Benchmark for LuBi2O4Br (P4/mmm)

Volume: experiment: 16.82 Å³/atom (diffraction) | calculated: GGA-PBE 17.65 Å³/atom; r2SCAN+rVV10 16.78 Å³/atom; DFT-LDA 16.09 Å³/atom; r2SCANh 16.99 Å³/atom; r2SCAN meta-GGA 17.1 Å³/atom; MACE-MPA-0 (machine-learned potential) 17.33 Å³/atom; PET-OMat-S+D3(BJ) (machine-learned potential) 16.81 Å³/atom; PET-OMAD-S (machine-learned potential) 16.89 Å³/atom; GGA-PBEsol 16.72 Å³/atom; vdW-DF-cx 16.79 Å³/atom
Lattice constant a: experiment: 3.841 Å (diffraction) | calculated: GGA-PBE 3.872 Å; GGA-PBEsol 3.839 Å
Lattice constant c: experiment: 9.12 Å (diffraction) | calculated: GGA-PBEsol 9.073 Å; GGA-PBE 9.324 Å